DFT results

NaCrS2 [P-3m1], on the lattice of NaCrSe2 by r²SCAN => maximum site-projected spin moment 3.063 μ_B, μ_orb of the most magnetic element -0.018 μ_B [experiment: unstrained NaCrS2 (R-3m): ordered moment = 2.48 μB (for Cr, powder neutron diffraction)]
Sr2RuAlO6 [Fm-3m, cubic], +2% biaxial strain in the (001) plane, other dimensions held by HSE (remark: not the ground state) => maximum site-projected spin moment 2.088 μ_B, strain energy 10.91 meV per atom, avg. in-plane stress (+ = tension) 7.684 GPa
H4MnO2Cl2 [C2/m] by HSE (remark: not the ground state) => maximum site-projected spin moment 4.592 μ_B
MoTlOCl4 [C2], +1% uniaxial strain along [001] by rev-vdW-DF2 => maximum site-projected spin moment 0.771 μ_B, strain energy 0.147 meV per atom, stress along the uniaxial loading direction (positive for tension) 0.295 GPa
K2CuC2O6 [Fdd2, orthorhombic], at 6 GPa by HLE16 => maximum site-projected spin moment 0.472 μ_B
Ag2MnGeO5 [P4/nmm] by PBE+U => maximum site-projected spin moment 4.030 μ_B
MgV5O12 [C2] by HSE12s => maximum site-projected spin moment 2.305 μ_B
alpha-oxygen (O), +2% uniaxial strain along [010] by rVV10 => maximum site-projected spin moment 0.645 μ_B, strain energy 0.115 meV per atom, stress along the uniaxial loading direction (positive for tension) 0.100 GPa
Fe2AgSe2 [I4/mmm], on the lattice of Fe2TlSe2 by HSE => maximum site-projected spin moment 3.152 μ_B
RbCrVCl6 [P-31c, trigonal], +0.5% biaxial strain in the (0001) plane by WC => maximum site-projected spin moment 3.017 μ_B
Cs2CrO3 [Cmce] by r²SCAN => maximum site-projected spin moment 1.750 μ_B
MnF3 [C2/c], spins parallel by vdW-DF-cx+U (remark: doubtful: it relaxed to a cell whose proportions differ from the given one's by over 8%) => maximum site-projected spin moment 3.904 μ_B [experiment: MnF3 (monoclinic, C2/c): ordered moment = 4 μB (for Mn, neutron diffraction)]
wolframite-type nickel(II) molybdate, at 10 GPa by PBEsol+U => maximum site-projected spin moment 1.698 μ_B [experiment: NiMoO4 (C2/m) at ambient pressure: ordered moment = 1.62 μB (for Ni, 1.5 K, neutron powder diffraction)]
AgHoO2 [R-3m] by GGA-PBEsol (remark: not the ground state) => maximum site-projected spin moment 3.821 μ_B
Er2CCl2 [P-3m1, trigonal] by mBEEF => maximum site-projected spin moment 2.598 μ_B
AuNi2IO6 [R3], on the lattice of AgNi2IO6 by vdW-DF2 (remark: doubtful: the cells may be in different spin or electronic states, so their differences needn't come from the stated change) => maximum site-projected spin moment 1.348 μ_B